| Formula | Space group | System | lab value | Functional | Computed energy band gap [eV] |
|---|---|---|---|---|---|
| LaLuAl2O6 | R32 | +1.2% biaxial strain in the (0001) plane | - | PBE | 4.75 |
| RhCo | P-6m2 | -2.4% biaxial strain in the (10-10) plane | - | PBEsol | 0.00 |
| WSeTe | Pm | +2% (001) biaxial strain, out-of-plane dimension fixed | - | optB88-vdW | 0.00 |
| SnSSe | P-3m1 | in the ZrSSe lattice | SnSSe (alloy, P-3m1): band gap = 1.59 eV (nanostructure, diffuse reflectance) | PBE+D3(BJ) | 0.43 |
| BeZnSeTe | P3m1 | (0001)-plane biaxial strain: -1.5% | - | PBE0@PBE | 2.85 |
| orthorhombic zinc silicon nitride | Pna2_1 | - | - | PBE+D3(BJ) | 3.40 |
| HgZn3S4 | P3m1 | +1.5% biaxial strain in the (0001) plane, other dimensions held | - | r2SCAN | 1.07 |
| LaPbPI2 | P-6m2 | - | - | HSE06 | 0.51 |
| CdSnO2 | P4/nmm | at a pressure of 3 GPa | - | rev-vdW-DF2 | 1.03 |
| tantalum pentoxide (Ta2O5) | Cmmm | - | Ta2O5 (phase not stated): band gap = 3.85 eV (crystalline) | GLLB-SC | 4.47 |
| Ag2LiScCl6 | Fm-3m | - | - | HSE06 | 3.10 |
| Al2NP | P3m1 | (0001)-plane biaxial strain: +0.5% | - | HSE06 | 0.24 |
| CdZn2Te3 | P3m1 | at 2 GPa | - | HSE06@PBE | 1.60 |
| InAlAsSb | P3m1 | - | - | r2SCAN | 0.00 |
| Na5AgF6 | P2/m | +2.4% uniaxial deformation along [100], cell otherwise fixed | - | PBE+D3 | 2.46 |
| PbCl2-type strontium fluoride | - | strained +2.4% in shear between [001] and [010] | - | PBE0@PBE | 9.89 |